C4H8N3O3P (P21): theory against experiment

Volume. Calculations give 9.17 Å³/atom with r²SCAN+rVV10. Measurements give 9.84 Å³/atom (273 K, diffraction).